With PBEsol, we obtain for MgCdZn₄O₆ in Cmmm, orthorhombic (remark: doubtful: it relaxed to a cell whose proportions differ from the given one's by over 8%) an atomic volume of 10.4 Å^3/atom.

Calculations on BaMo2WSe3 in P21/m with optPBE-vdW yield an atomic volume of 23.1 Å^3/atom.

With PBEsol, we obtain for Nb3VAs4Te4 in C2 an atomic volume of 20.1 Å^3/atom.

With PBEsol, we obtain for Pu in Fddd an atomic volume of 16.8 Å^3/atom. Measurements on Pu (P21/m) find a volume of 20.04 Å³/atom (diffraction).

With PBEsol, we obtain for ZrCu₂Ga in Fm3̄m, cubic an atomic volume of 14.5 Å^3/atom.

Calculations on La₅NiTe₂ in Pbam, orthorhombic with PET-OMat-S (machine-learned potential) yield an atomic volume of 30.8 Å^3/atom.

Calculations on CuZrP2 in P4/nmm with r2SCAN yield an atomic volume of 15.1 Å^3/atom.

With optB88-vdW, we obtain for ScGaAl₂N₄ in Pm, monoclinic an atomic volume of 11.8 Å^3/atom.

Calculations on Pb₃Sn₂SeTe₄ in I4/mmm, tetragonal with MACE-MPA-0 (machine-learned potential) yield an atomic volume of 33.3 Å^3/atom.

Calculations on CsO₂Cl in Cmcm, orthorhombic with PET-OMat-S (machine-learned potential) yield an atomic volume of 24.9 Å^3/atom.

Calculations on Ni₂AgCuIn₈ in P422, tetragonal with r2SCAN+rVV10 yield an atomic volume of 19.3 Å^3/atom.

Calculations on Cs₂AcBiTe₄ in P2/m, monoclinic with PBEsol yield an atomic volume of 42.3 Å^3/atom.

Calculations on Mg₄CuO₅ in I4/m, tetragonal with MACE-MPA-0 (machine-learned potential) yield an atomic volume of 9.6 Å^3/atom.

With PBEsol, we obtain for CsRbY₂Se₄ in P6̄m2, hexagonal an atomic volume of 30.3 Å^3/atom.

Calculations on YCd₃ in Immm, orthorhombic with PET-OMat-S (machine-learned potential) yield an atomic volume of 23.3 Å^3/atom. Experimentally, YCd3 (Fm-3m) has a volume of 25.45 Å³/atom (diffraction).

With r2SCAN+rVV10, we obtain for Ta₂RuNi₅ in Cmmm, orthorhombic an atomic volume of 12.3 Å^3/atom.

With MACE-MPA-0+D3(BJ) (machine-learned potential), we obtain for SmRhO₃ in Pnma, orthorhombic an atomic volume of 12.0 Å^3/atom. Experiment gives SmRhO3 (Pnma) a volume of 11.81 Å³/atom (294 K, diffraction).

Calculations on HfCu₂Si₂ in I4/mmm, tetragonal with PBEsol yield an atomic volume of 13.9 Å^3/atom.

With SG4, we obtain for Hg₂Zn₃CdS₂Se₄ in P1, triclinic an atomic volume of 24.2 Å^3/atom.

With PBEsol, we obtain for Co₂Pt₃Cu in P4/mmm, tetragonal an atomic volume of 13.1 Å^3/atom.

With r2SCAN, we obtain for Ca₃Pd₂Au in Cmmm, orthorhombic an atomic volume of 22.2 Å^3/atom.

Calculations on Cu2SnTe3 in Cm with PET-MAD-S 1.6 (machine-learned potential) yield an atomic volume of 28.7 Å^3/atom.

Calculations on MgAg₂TiS₄ in I4̄, tetragonal with PBEsol yield an atomic volume of 21.9 Å^3/atom.

With MACE-MPA-0 (machine-learned potential), we obtain for SrAuP in P6̄m2, hexagonal an atomic volume of 23.4 Å^3/atom.

Calculations on Sr₃V₂O₈ in R3̄m, rhombohedral with PBEsol yield an atomic volume of 13.8 Å^3/atom. In the lab, Sr3V2O8 (R-3m) shows a volume of 14.10 Å³/atom (diffraction).

Calculations on TiBi₂ in Fddd, orthorhombic with PBEsol yield an atomic volume of 23.5 Å^3/atom.

Calculations on TiVW in P4/nmm with r2SCAN yield an atomic volume of 15.3 Å^3/atom.

Calculations on ε1-Cu₃Ge in Pmmn, orthorhombic with r2SCAN yield an atomic volume of 12.4 Å^3/atom.

Calculations on KHI₂ in I4/mcm, tetragonal with PET-OMat-S (machine-learned potential) yield an atomic volume of 37.1 Å^3/atom.

With GAM, we obtain for RbNaMg₂Bi₂ in P4mm, tetragonal an atomic volume of 37.0 Å^3/atom.

With PET-OMat-S (machine-learned potential), we obtain for Sc₄Rh₂CoNi in C2/m, monoclinic an atomic volume of 16.3 Å^3/atom.

With r2SCAN-L, we obtain for Mg₂ScCd in I4/mmm, tetragonal an atomic volume of 21.5 Å^3/atom.